Computed values

With DFT (LDA), we obtain for Ge4SSe3 [Pm] an average electron effective mass of 0.23 mₑ.
Calculations on cubic C2TaW [Fd-3m, No. 227] with DFT (PBE) yield a calculated density of 14.87 g cm⁻³, an average nearest-neighbor distance ⟨dNN⟩ of 2.209 angstrom and a cell length a of 8.857 angstrom.
Calculations on orthorhombic Cu3Mg2O5 [Imm2, No. 44] with MACE-MPA-0 (machine-learned potential) yield a heat of formation of -1.40 eV atom⁻¹.
Calculations on NaNbO2 [P63/mmc] with DFT (PBEsol) yield a lowest zone-center optical phonon frequency (negative if imaginary) of 76.70 1/cm and a mean clamped-ion dielectric constant of 8.033.
Calculations on trigonal CO8Ti3 [P3m1, No. 156] with SevenNet-l3i5 (machine-learned potential) yield a mean atomic volume of 20.2 A^3/atom.
Calculations on monoclinic N5Nb3V2 [C2/m, No. 12] with hybrid DFT (HSE06) (remark: not the ground state) yield a highest spin magnetic moment among all atomic sites of 1.616 μB.
With MACE-MPA-0 (machine-learned potential), we obtain for rhombohedral GaInS3 [R32, No. 155] a mean atomic volume of 20.7 A^3/atom.
Calculations on InGaAlP3 [Imm2] with DFT (LDA) (remark: doubtful) yield an average electron effective mass of 0.16 mₑ.
Calculations on rhombohedral BeK4P2 [R-3m, No. 166] with DFT (PBEsol) (remark: doubtful) yield a mean clamped-ion dielectric constant of 4.417 and an isotropically averaged refractive index n(λ → ∞) of 2.102.
With DFT (PBEsol), we obtain for hexagonal CK6Te [P-6m2, No. 187] (remark: doubtful) a DOS within ~0.2 eV of EF of 0.425 states/eV per atom.
As measured, ZrN (Fm-3m) has a volume of 11.99 Å³/atom (diffraction). Calculations on rock-salt ZrN [Fm-3m] with DFT (PBE) yield a mean atomic volume of 12.0 A^3/atom.
Calculations on monoclinic O8SiSn3 [C2, No. 5] with PBE0@PBE yield a computed band-gap energy of 3.77 eV.
Calculations on orthorhombic AlAsTi [Fdd2, No. 43] with PET-MAD-S 1.6 (machine-learned potential) yield a mean atomic volume of 15.8 A^3/atom.
With rigid-ion Morse (force field), we obtain for monoclinic GeO4Si [P21, No. 4] (ε_[100] = -3%, uniaxial) a mean atomic volume of 16.9 A^3/atom.
Calculations on Ti6IrPd [P-6m2] with DFT (r2SCAN) yield a DOS within ~0.2 eV of EF of 1.296 states/eV per atom.
Calculations on FeCo7 [Fmmm] with DFT (PBE) yield a DOS within ~0.2 eV of EF of 1.055 states/eV per atom, a spin polarization near the Fermi level of -72.19 % and a highest spin magnetic moment among all atomic sites of 2.665 μB.